Simulation summary

formula	symmetry	system	method	remark	result	measured
BaZn(CO3)2	R-3	-	r2SCAN meta-GGA	-	total magnetic moment per atom 0.00 μ_B/atom	-
barium gallium oxide BaGa2O4	P21	-	HSE06 hybrid DFT	-	calculated VBM–CBM gap 4.95 eV	-
V-Co compound VCo3	Pm-3m	-	GGA-PBE	-	total magnetic moment per atom 0.00 μ_B/atom	-
K-Sc-Cu-Sn compound KScCu2Sn2	R-3m	-	r2SCAN meta-GGA	-	crystal density 4.92 g/cm3; ΔE vs. competing phases 115 meV/atom; cohesive energy (E_coh) 3.51 eV/atom; density of states at the Fermi energy 0.45 per eV per atom	-
Si: the Si(001) surface with 4 O added, structure 59f481	-	-	r2SCAN meta-GGA	-	energy relative to the starting structure -3.25 eV	-
strontium neodymium gallium oxide SrNdGaO4	I4mm	-	r2SCAN meta-GGA	-	volume 13.0 Å³/atom	-
thorium iridium silicide ThIr3Si2	P6/mmm	(11-21) facet	r2SCAN+rVV10	-	specific surface energy 2.00 J/m2	-
ordered RaTe0.5Se0.5	R-3m	arsenic replacing selenium (AsSe)	the study of a defect (r2SCAN+rVV10, against HSE06's band edges)	-	defect formation energy at mid-gap under the most favorable growth conditions 0.68 eV	-
BiMoO4Cl	C2/m	-	HSE06+D3	-	calculated minimum direct band gap 3.60 eV; crystal density 6.14 g/cm3; ΔE vs. competing phases 61 meV/atom	-
lanthanum cobalt arsenide LaCo2As2	I4/mmm	treated as non-magnetic	r2SCAN meta-GGA	-	crystal density 7.74 g/cm3; cohesive energy (E_coh) 4.53 eV/atom; density of states at the Fermi energy 0.926 per eV per atom	-
niobium molybdenum oxide Nb2Mo2O11	C2/m	(001) facet	r2SCAN+rVV10	-	semi-local DFT ionization potential (IP) 8.62 eV; EA (semi-local DFT) 6.49 eV	-
copper scandium telluride CuScTe2	I-42d	-	r2SCAN+D4	-	crystal density 5.03 g/cm3; ΔE vs. competing phases 202 meV/atom	-
B2 PtAl	Pm-3m	(110) surface	GGA-PBE	-	workfunction 4.77 eV	-
Cr3GeC	Cmcm	(010) facet	learned potential, on a structure that it relaxed and DFT didn't	-	carbon adsorption energy predicted by a machine-learning interatomic potential on a structure optimised by the potential rather than by DFT 0.62 eV	-
Chevrel-phase TlMo6S8	-	-	r2SCAN meta-GGA	-	ΔHf -0.78 eV/atom	-
GdHSe	P-6m2	-	r2SCAN meta-GGA	-	volume 17.2 Å³/atom	-
strontium palladium germanide SrPd2Ge2	I4/mmm	-	r2SCAN+rVV10	-	total magnetic moment per atom 0.00 μ_B/atom	-
Al-doped 4H-SiC (10^18.65 cm⁻³) grown at 1600 °C with an anion share of 0.7	-	-	VASP (PBEsol)	in holes, at the solubility limit	doping limit in cm⁻³ (log10) 19.55	-
Sc–VO pair (threefold O site) in polar-phase HfO2 for Δμ(O) = −3.8 eV	-	-	our DFT code (r2SCAN, Freysoldt)	-	lattice relaxation energy for the first electron 1.00 eV; E_opt of the first trapped electron 2.86 eV; BE 0.860 eV	-
UAsS	P4/nmm	-	r2SCAN meta-GGA	the magnetic order is undecided	total magnetic moment per atom 0.90 μ_B/atom	saturation moment per atom = 0.39 μB (4.2 K, spontaneous moment from easy-axis magnetisation)
PoOI2	P21/m	(001) facet	r2SCAN+rVV10	-	ionization potential 6.28 eV	-
BaAu	Pm-3m	-	GGA-PBE	-	total magnetic moment per atom 0.00 μ_B/atom	-
BaCN2	Pa-3	-	r2SCAN+rVV10	-	ΔHf -0.97 eV/atom	BaCN2 (phase not stated): formation enthalpy = -63.6 kcal/mol (298 K)
antifluorite Na2S	Fm-3m	-	r2SCAN meta-GGA	-	total magnetic moment per atom 0.00 μ_B/atom	-
AlSb grown at 850 °C (anion share 0.65) with Be at a doping level of 10^20.4 cm⁻³	-	-	our DFT code (r2SCAN)	-	log₁₀ of the valence-band hole concentration in cm⁻³ 20.40; acceptor ionization energy 0.0293 eV; supersaturation in energy terms 0.212 eV	-
mercury cadmium fluoride Hg2CdF6	I4/mmm	-	r2SCAN+rVV10	-	largest principal effective mass of holes 10.31 m_e; energy separation to the next band at the valence band maximum 0.00 eV; smallest vertical gap to the next band up among states near the conduction band edge 2.68 eV; closest approach in energy of the top valence band to the next lower band around the VBM 0.00 eV	-
2H-CdI2	-	-	G₀W₀@r2SCAN	-	calculated G₀W₀ gap 3.89 eV	band gap = 3.48 eV (an indirect gap, at 77 K, by optical absorption, on a single crystal)
Li2TeO4	C2/c	-	DFT-LDA	-	ΔHf -1.83 eV/atom	-
UO3	Pm-3m	-	r2SCAN meta-GGA	-	ΔHf -3.22 eV/atom	formation enthalpy = -1213.7 kJ/mol (δ, powder, 298.15 K, solution calorimetry)
barium yttrium copper telluride BaYCuTe3	Cmcm	-	r2SCAN+rVV10	-	total magnetic moment per atom 0.00 μ_B/atom	-
Ni5PtBe4	P4/nmm	(001) surface, no spin	GGA-PBE	-	specific surface energy 1.50 J/m2	-
LiPt3B	P-62m	-	r2SCAN meta-GGA	-	crystal density 15.47 g/cm3; cohesive energy (E_coh) 5.34 eV/atom; density of states at the Fermi energy 0.427 per eV per atom	-